Task: estimate the HSE06+D3 result for FeNb₂S₆ (Cm, No. 8) (under uniaxial strain of -0.8% in the [010] direction).
Answer: calculated smallest direct gap 1.878 eV, energy relative to the unstrained cell 0.598 meV/atom and uniaxial stress, positive in tension -1.188 GPa

Task: estimate the PBEsol+DMFT result for V₂CAs₂ (R3̄m, No. 166) (biaxially strained by +1.5% in the (0001) plane, cell otherwise fixed).
Answer: largest lasting moment of a d shell in the paramagnet 0.160 μB, largest instantaneous moment of a d shell 1.780 μB and mass enhancement of the quasiparticles 1.157

Task: estimate the r2SCAN result for LaAlS₃ (R3̄c, No. 167) (under uniaxial strain of -1.5% in the [11̄00] direction).
Answer: volume 20.4 Å³/atom

Task: estimate the WC result for LaVO4 (I41/a).
Answer: volume 13.2 Å³/atom
As measured, LaVO4 (P21/c) has a volume of 13.90 Å³/atom (293 K, diffraction).

Task: estimate the rev-vdW-DF2 result for WTa₂S₄Se₂ (P6̄m2, No. 187).
Answer: volume 20.2 Å³/atom

Q: What does r2SCAN give for CrMnSb2O8 (Cmmm) (+1.5% shear strain between [010] and [100])?
A: The mean distance to the nearest neighbour is 1.974 Å, the shortest distance from Sb to its first shell of neighbours is 1.973 Å and the longest distance from Sb to its first shell of neighbours is 2.016 Å.

Task: estimate the HSE06 result for ordered Cd₀.₇₅Hg₀.₂₅Se (Pmm2, No. 25).
Answer: calculated band gap 1.03 eV

Task: estimate the r2SCAN+rVV10 result for MgCN₂ (R3̄m, No. 166) (under uniaxial strain of -3% in the [0001] direction).
Answer: mean electron mass 0.97 m_e

Task: estimate the PET-OMat-S (machine-learned potential) result for ordered Cd₀.₂Zn₀.₈Se (I4/mmm, No. 139).
Answer: energy of formation -0.40 eV/atom

Q: What does optB88-vdW give for Hf₂NbSnS₈ (P2/m, No. 10) (under uniaxial strain of +2% in the [001] direction)?
A: The calculated band gap is 0.00 eV.

Task: estimate the PBEsol result for Fe4As3PSe4 (P1) (P1 order with 40% unlike pairs).
Answer: volume 15.0 Å³/atom

Q: What does PET-OMat-S (machine-learned potential) give for Cu₂GeAs₂ (I4̄2d, No. 122)?
A: The volume is 19.2 Å³/atom.

Task: estimate the PBEsol result for Cs₃TeO₃F₃ (R3, No. 146).
Answer: lowest optical phonon at the zone centre (negative if imaginary) 33.55 cm⁻¹, mean electronic relative permittivity 2.786, long-wavelength refractive index (mean over directions) 1.669 and birefringence (extraordinary less ordinary index) -0.015

Task: estimate the SevenNet-l3i5 (machine-learned potential) result for La₃TeO₃ (R3̄, No. 148).
Answer: shear modulus (Hill average) 30.01 GPa, Young's modulus (Hill average) 77.42 GPa, elastic constant C11 111.7 GPa, elastic constant C12 56.59 GPa, elastic constant C13 34.61 GPa and elastic constant C33 88.08 GPa

Q: What does HSE06 give for scheelite-type BaWO₄ (I4₁/a, No. 88) (biaxially strained by +2% in the (100) plane, cell otherwise fixed)?
A: The mean distance to the nearest neighbour is 1.954 Å, the shortest distance from O to its first shell of neighbours is 1.785 Å and the longest distance from O to its first shell of neighbours is 1.786 Å.

Q: What does MGGAC give for K₂Li₂HfS₄ (C2/m, No. 12)?
A: The calculated smallest direct gap is 2.154 eV.